Calculated properties

Calculations on CdI2-type MnI2 (P = 2 GPa) with DFT (LDA) (remark: not the ground state) yield a maximum site-projected spin moment of 4.354 μB. When MnI2 (CdI2 type, P-3m1) at ambient pressure is measured, the ordered moment is 4.6 μB (for Mn, helimagnetic phase).

With DFT-PBEsol, we obtain for BiLiO2 [I41/amd, #141] a lowest zone-center optical phonon frequency (negative if imaginary) of -183.7 cm-1.

With DFT-PBEsol, we obtain for La8N4S3Se3 [Pm, #6] an average volume per atom of 24 Å³/atom.

With HSEsol, we obtain for MgGeN2 [R-3m, #166] (under uniaxial strain of +0.8% in the [0001] direction) a computed E_gap of 3.3 eV. Experiment gives MgGeN2 (Pna21) a band gap of 4.28 eV (film, optical transmittance).

With DFT-r2SCAN, we obtain for SnInAg2 [P3m1, #156] (-1% (0001) biaxial strain) (remark: doubtful) a near-Fermi-level density of states (DOS, window half-width ≈ 0.2 eV) of 0.294 states/eV per atom.

Calculations on V3Sb7 [Im-3m] with SevenNet-0 (machine-learned potential) yield a bulk modulus B0 of 71 GPa.

With DFT-PBEsol, we obtain for 9R-ZnS [R3m] an average volume per atom of 19 Å³/atom. Measurements on ZnS (4-layer polytype, P63mc) find a volume of 19.81 Å³/atom (diffraction).

Calculations on Mn2CO4 [Fddd] with PBE+U yield a maximum site-projected spin moment of 4.600 μB.

With SevenNet-0 (machine-learned potential), we obtain for BiAgGe2P4 [I-4, #82] (-1% (001) biaxial strain) an average volume per atom of 24 Å³/atom.

With DFT-PBEsol, we obtain for ZnCdSe2 [P63mc, #186] (+3% (0001) biaxial strain) a strain component in the direction normal to (0001) of -2.167 %.

Calculations on W2CoPtP2 [Pmn21] with DFT-PBE yield a length of lattice vector a of 3.962 Å, a b-axis length of 5.822 Å, a c lattice constant of 7.038 Å, a crystallographic density Dx of 13.98 g/cm³, an average nearest-neighbor distance ⟨dNN⟩ of 2.253 Å and a minimum first-shell distance around Co of 2.164 Å.

Calculations on ZrHf2Se3Te3 [P3m1, #156] (+0.5% (0001) biaxial strain) with DFT-PBEsol yield a computed E_gap of 0.0 eV.

With rev-vdW-DF2, we obtain for PdFeAsCl [Pmm2, #25] (in the unit cell of FeNiAsCl) a near-Fermi-level density of states (DOS, window half-width ≈ 0.2 eV) of 0.652 states/eV per atom, a mean Fermi speed of 2.476 10⁵ m/s, a near-EF spin polarization of -28.26 % and a maximum site-projected spin moment of 2.705 μB.

Calculations on GaInCu2O4 [P2/m, #10] (under uniaxial strain of -3% in the [100] direction) with PET-MAD-S 1.6 (machine-learned potential) yield an E_strain of 6.030 meV/atom and a uniaxial tensile stress (negative in compression) of -5.260 GPa.

With optB86b-vdW, we obtain for rock-salt SnSb [Fm-3m] a bulk modulus B0 of 55 GPa.

Calculations on GeSi7 [P3m1, #156] with GFN1-xTB (tight binding) (remark: without LO-TO splitting) yield a highest-frequency Γ mode without LO–TO splitting of 444 cm-1.

Calculations on hexagonal ZnSe (-3% (0001) biaxial strain) with DFT-PBE yield a computed Eg (direct) of 1.175 eV. When unstrained ZnSe (wurtzite, P63mc) is measured, the band gap is 2.8 eV.

With DFT-PBEsol, we obtain for Ni3CoFe2Mn2 [P4mm, #99] (P = 5 GPa) (remark: doubtful) a near-EF spin polarization of 19.08 %.

With DFT-PBE, we obtain for Ga2PAs [P3m1, #156] a Voigt–Reuss–Hill shear modulus of 44.83 GPa, a Young's modulus E in the Hill approximation of 110.3 GPa, an elastic constant C11 of 134.1 GPa, an elastic constant C12 of 42.15 GPa and an elastic constant C13 of 26.63 GPa.

Calculations on ZnHgSe2 [P63mc, #186] with PET-MAD-S 1.6 (machine-learned potential) yield a ΔHf of -0.5 eV/atom.

Calculations on AlSc3YN5 [Imm2, #44] (+2.4% (010) biaxial strain) with DFT-r2SCAN yield an average volume per atom of 12 Å³/atom.

Calculations on BaSrZrSnO6 [P42/m] with DFT-HSE06 yield a computed E_gap of 5.8 eV.

Calculations on Cd3Zn3S4Se2 [P3m1] (-2% biaxial strain in the (0001) plane) with PET-MAD-S 1.6 (machine-learned potential) yield an E_strain of 6.222 meV/atom and an average in-plane stress (tensile positive) of -2.172 GPa.

Calculations on Ti2ZrHf3N6 [Pm, #6] (+0.75% (001) biaxial strain) with DFT-PBE yield a length of lattice vector a of 5.513 Å, a b-axis length of 3.181 Å, a c lattice constant of 7.687 Å, a crystallographic density Dx of 9.936 g/cm³, an average nearest-neighbor distance ⟨dNN⟩ of 2.204 Å and a minimum first-shell distance around Ti of 2.172 Å.